formula & space group & functional & remark & result & observed \\
\hline
NiPt$_{2}$Au$_{9}$ & C2/m & DFT (PBEsol) & without LO-TO splitting & highest Γ-point phonon frequency 185 cm-1 & - \\
GaAlNP & Cc & PET-OMat-S (machine-learned potential) & without LO-TO splitting & highest Γ-point phonon frequency 635 cm-1 & - \\
diindium pentatelluride (In$_{2}$Te$_{5}$) & C2/m & DFT (LDA) & - & atomic volume 31.6 A^3/atom & In2Te5 (C2/c): volume = 35.19 Å³/atom (diffraction) \\
RhPd$_{2}$In$_{3}$ & P4/mmm & DFT (r2SCAN) & - & formation enthalpy -0.54 eV atom⁻¹ & - \\